Task: estimate the DFT (LDA) result for V5Ir (space group Cmmm, #65).
Answer: calculated band gap 0.0 eV

Q: What does MACE-MPA-0 (machine-learned potential) give for AgHfPd2 (space group P4/mmm, #123)?
A: The elastic constant C44 is 57.56 GPa and the ν_H is 0.346.

Q: What does DFT (LDA) give for cubic titanium(IV) sulfide?
A: The volume per atom is 18 Å3/atom.
In experiments on TiS2 (C2/m), the volume is 39.12 Å³/atom (diffraction).

Q: What does DFT (r2SCAN) give for Sc3InGaN5 (space group Imm2)?
A: The volume per atom is 11 Å3/atom.

Q: What does rVV10 give for VMoNbS6 (space group Cm) (-2% biaxial strain in the (001) plane)?
A: The volume per atom is 18 Å3/atom.

Task: estimate the SOGGA result for CsKPdGe2 (space group P-6m2, #187) (ε_biax = +2% in the (10-10) plane) (remark: without LO-TO splitting).
Answer: highest Γ-point phonon frequency 364 cm^-1

Q: What does DFT (r2SCAN) give for Cd2Ag3 (space group Immm, #71) (ε = -4.5% along [001], all other strain components zero)?
A: The D(E) averaged from about 0.2 eV below to about 0.2 eV above E_F is 0.265 states/eV per atom, the E(ε) − E(0) is 18.72 meV atom⁻¹ and the uniaxial normal stress (compression negative) is -7.654 GPa.

Task: estimate the r²SCAN-L result for Cr2MoFe (space group Fm-3m, #225) (remark: not the ground state).
Answer: volume per atom 12 Å3/atom